Experiment gives AlN (wurtzite, P63mc) a band gap of 6.2 eV (300 K, direct). At the DFT-PBEsol level, layered hexagonal AlN (relaxed from P63/mmc) shows a calculated band-gap energy of 3.34 eV.

At the vdW-DF-C09 level, ordered Hf0.6Zr0.4N in R-3m, No. 166 (ε_biax = -0.5% in the (0001) plane) shows a calculated band-gap energy of 0.00 eV.

As measured, unstrained In0.5Ga0.5Sb (alloy, F-43m) has a band gap of 0.43 eV. According to revPBE+D3(BJ), ordered In0.5Ga0.5Sb in P3m1, No. 156 (uniaxial strain ε = -3% along [11-20]) has a calculated band-gap energy of 0.00 eV.

Experiment gives Mg0.25Zn0.75O (alloy, P63mc) a band gap of 3.83 eV (film, optical absorption). At the HSE06@PBE level, ordered Mg0.25Zn0.75O in P3m1, No. 156 shows a calculated band-gap energy of 2.82 eV.

According to DFT-PBEsol, In3Al3N4As2 in P3m1, No. 156 (ε_biax = +1.5% in the (0001) plane) has a calculated band-gap energy of 0.00 eV.

In the lab, KCl (Fm-3m) shows a band gap of 8.5 eV. At the DFT (r2SCAN) level, rock-salt KCl shows a calculated band-gap energy of 5.82 eV.

According to DFT (r2SCAN), ThCN in C2/m, No. 12 (ε_biax = -1% in the (100) plane) has a calculated band-gap energy of 1.45 eV.

As measured, RhBi (P63/mmc) has a band gap of 0 eV (B8_1, a metal, no gap). At the LDA (VWN) level, NiAs-type RhBi in P63/mmc shows a calculated band-gap energy of 0.00 eV.

At the DFT-PBEsol level, La3Y3TaNbO14 in P1, No. 1 shows a calculated band-gap energy of 3.16 eV.

In the lab, In0.75Ga0.25P (P63mc) shows a band gap of 1.6 eV (nanostructure, 10 K, photoluminescence assigned to band-to-band emission). At the HSE06@PBE level, ordered In0.75Ga0.25P in P-43m, No. 215 (ε_biax = -2.4% in the (111) plane) shows a calculated band-gap energy of 1.44 eV.

Measurements on TiO2 (tetragonal) find a band gap of 3.05 eV. At the DFT-PBEsol level, fluorite TiO2 shows a calculated band-gap energy of 1.07 eV.

Experiment gives Ge0.875Sn0.125 (alloy, Fd-3m) a band gap of 0.44 eV (film, 295 K, micro-photoluminescence peak of the direct band-edge emission). According to mBJ, ordered Ge0.875Sn0.125 in P3m1, No. 156 (ε_biax = -1.5% in the (0001) plane) has a calculated band-gap energy of 0.00 eV.

According to DFT-PBEsol, HgCdSeTe in Pmm2 (on the lattice of HgZnSeTe) has a calculated band-gap energy of 0.00 eV.

At the DFT (LDA) level, AgInAsCl in P3m1, No. 156 (ε_biax = -1% in the (0001) plane) shows a calculated band-gap energy of 0.15 eV.

At the SCAN level, trigonal Ti2C in R-3m, No. 166 shows a calculated band-gap energy of 0.00 eV.

At the hybrid DFT (HSE06) level, Ba2CeTiO6 in P4/mmm, No. 123 (in the Ba2CeZrO6 lattice) shows a calculated band-gap energy of 3.47 eV.

Experiment gives GaAs (F-43m) a band gap of 1.43 eV (sphalerite, at Γ). According to BLYP, zinc-blende GaAs has a calculated band-gap energy of 0.00 eV.

According to HSE06@PBE, Al2SeS in P-3m1 (on the lattice of Ga2SeS) has a calculated band-gap energy of 1.75 eV.

As measured, PbF2 (Fm-3m) has a band gap of 5.0 eV (cubic). According to GW (G0W0 from LDA), cubic PbF2 has a calculated band-gap energy of 6.71 eV.

At the DFT (LDA) level, Rb2SrSnIBr5 in Pmmm, No. 47 shows a calculated band-gap energy of 0.94 eV.

At the GW (G0W0 from LDA) level, ordered Cd0.5Zn0.5S in P3m1, No. 156 (ε_biax = -3% in the (11-20) plane) shows a calculated band-gap energy of 2.55 eV.

According to DFT-PBE, InP2N3 in Cm, No. 8 has a calculated band-gap energy of 0.51 eV.

According to DFT (LDA), BaPbTi2O6 in P4/mmm, No. 123 has a calculated band-gap energy of 1.51 eV.

According to optB88-vdW, PtNiAl3 in P3m1 (-0.5% biaxial strain in the (11-20) plane) has a calculated band-gap energy of 0.00 eV.